First-principles data

- NbIrSi(001) surface [Pnma], 3.6 Å thick layer: revPBE density of states within about 0.2 eV of the Fermi level 1.056 states/eV per atom
- ZnHfSb2 [R3m]: PBE calculated band gap 0.26 eV
- MgZnAl4O8 [I-4m2], Ge substituting for Al, 1 in 8: PBE (remark: doubtful: it includes the strain energy of another functional's geometry) substitution energy 5.77 eV
- diamond-cubic tin(110) surface, H-terminated 11.8 Å slab: r2SCAN calculated smallest direct gap 0.549 eV; vs experimental value: bulk Sn (α (gray tin), Fd-3m): band gap 0.0 eV (zero-gap)
- 2H-barium manganite [P63/mmc]: PBEsol (remark: not the ground state) net magnetic moment 0.60 μB/atom
- Ge [Ia-3], neutral Ge vacancy, 32-atom cell: LDA density of states within about 0.4 eV of the Fermi level 0.243 states/eV per atom
- monoclinic gallium(II) telluride: r2SCAN+D3(BJ) lattice constant a 17.57 Å, lattice constant b 4.088 Å, lattice constant c 10.53 Å, density 5.387 g/cm³, mean distance to the nearest neighbour 2.540 Å, β of the conventional cell 105.2 °; vs experimental value: a = 17.404, b = 4.077, c = 10.456 Å (on the paper's own axes), density 5.44 g/cm³ (monoclinic)
- stibiocolumbite (SbNbO4), neutral Nb self-interstitial, 48-atom cell, μi = μi(pure element): PBEsol formation energy 1.29 eV